Calculations on CuAu-I In₀.₅Al₀.₅As with PET-OMat-S (machine-learned potential) yield a bulk modulus of 57 GPa. Calculations on ordered Ga₀.₂Sc₀.₈N (R3m) with PET-OMat-S (machine-learned potential) yield a bulk modulus of 139 GPa. Calculations on BiSbSe₂Te (R3m) with PET-OMat-S+D3(BJ) (machine-learned potential) yield a bulk modulus of 32 GPa. In the lab, BiSbSe2Te (alloy, R-3m) shows a bulk modulus of 46.5 GPa (high-pressure X-ray diffraction). With PET-OMat-S (machine-learned potential), we obtain for 2H-Si₀.₅Ge₀.₅ a bulk modulus of 72 GPa. With DFT (PBEsol), we obtain for TiO₂ (Fm3̄m) (keeping the HfO₂ lattice) a bulk modulus of 126 GPa. Experiment gives unstrained TiO2 (tetragonal) a bulk modulus of 206 GPa (polycrystal, 293 K). Calculations on cubic BAs with GFN1-xTB (tight binding) yield a bulk modulus of 158 GPa. As measured, it has a bulk modulus of 148 GPa (zinc blende). Calculations on ordered Sc₀.₅In₀.₅N (P4/mmm) with DFT (PBEsol) yield a bulk modulus of 194 GPa. With PET-OMAD-S (machine-learned potential), we obtain for WTiO₅ (Pmn2₁) a bulk modulus of 148 GPa. Calculations on AgCs₂AsCl₆ (P4/mmm) with DFT (PBEsol) yield a bulk modulus of 30 GPa. With DFT (PBEsol), we obtain for Ru2PtNi (P4/mmm) a bulk modulus of 301 GPa. Calculations on AuAgMg2 (Fm-3m) with MACE-MPA-0 (machine-learned potential) yield a bulk modulus of 66 GPa. Calculations on CsGeCl3 (R3m) with DFT-LDA yield a bulk modulus of 21 GPa. Calculations on L12 Ga₃Sc (Pm3̄m) with PET-OMat-S (machine-learned potential) yield a bulk modulus of 72 GPa. With SevenNet-0 (machine-learned potential), we obtain for TaCrN₂ (P4/mmm) a bulk modulus of 362 GPa. Calculations on tetragonal ZrO₂ with PET-OMat-S+D3(BJ) (machine-learned potential) yield a bulk modulus of 180 GPa. When ZrO2 (phase not stated) is measured, the bulk modulus is 212 GPa. Calculations on ordered Ge₀.₁₂₅Si₀.₈₇₅ (Pm) (keeping the PbSi₇ lattice) with GFN1-xTB (tight binding) yield a bulk modulus of 37 GPa.